Computed values

Formula	Space group	System	Method	Remark	Volume [Å³/atom]	experiment
PtTaSSe₃	P3m1	-	LDA	-	20.3	-
MnP-type PdGe	Pnma	at 2.5 GPa	PET-OMAD-S (machine-learned potential)	-	15.5	PdGe (Pnma) at ambient pressure: volume = 15.75 Å³/atom (diffraction)
ordered Cd₀.₇₅Hg₀.₂₅Se	Amm2	-	mBEEF	-	29.4	-
Zn₆NiPtBa₂	Fm3̄m	-	PBEsol	-	21.7	-
Ga₂Co₄FeMn	R3m	ordered R3m structure with 50% unlike-atom pairs	MACE-MPA-0 (machine-learned potential)	-	11.9	-
GaRuPdHf	F4̄3m	-	PBEsol	-	15.4	-
cubic FeBaO₃	-	-	MACE-MPA-0 (machine-learned potential)	-	13.1	FeBaO3 (R3m): volume = 13.08 Å³/atom (293 K, diffraction)
LiBaSbICl5	P1	-	r2SCAN	-	30.9	-
ZnP₂	R3m	-	LDA	-	15.1	ZnP2 (P41212): volume = 19.99 Å³/atom (diffraction)
Ga₂Ti₂Fe	P4/mbm	+1.5% biaxial strain parallel to (001)	r2SCAN	doubtful	15.5	-
Bi-IV	Cmce	+4.5% uniaxial strain along [001]	PBEsol	-	31.2	unstrained Bi (R-3m): volume = 34.99 Å³/atom (4 K, diffraction)
Al₅Ga₂P₇	R3m	+2% [112̄0] uniaxial strain	GFN1-xTB (tight binding)	-	21.9	-
Cd₃PbS₄	Cm	-	PBEsol	-	26.3	-
thortveitite-type In₂Si₂O₇	-	+0.8% [001] uniaxial strain	PET-OMAD-S (machine-learned potential)	-	12.1	unstrained In2Si2O7 (C2/m): volume = 11.89 Å³/atom (300 K, diffraction)
Zn2SSe	Pmn21	-	PET-OMat-S (machine-learned potential)	-	21.9	-
Al₂MgSe₂S₂	C2	-	HSE06	-	23.5	-
Mn₃Nb₂Ti	P4/mmm	-	PET-OMat-S (machine-learned potential)	-	14.1	-
Hf₆C	P3̄1m	-	HSE12s	-	20.5	-
Fe₄ReV₅	P4/mmm	-	r2SCAN	doubtful	13.0	-
B₂Al₂AsSb₃	Fmm2	-	PBEsol	-	21.9	-
CdAg₂SiSe₂Te₂	Cm	-	HSE06	-	28.7	-
BaGd2Se3	C2/m	+0.8% biaxial strain in the (100) plane	PBEsol	-	27.1	-
Zn₂CoMn	I4/mmm	pressurized to 3 GPa	vdW-DF	-	13.0	-
IrTi₂Si₂	P4/mbm	-	PBEsol	-	14.4	-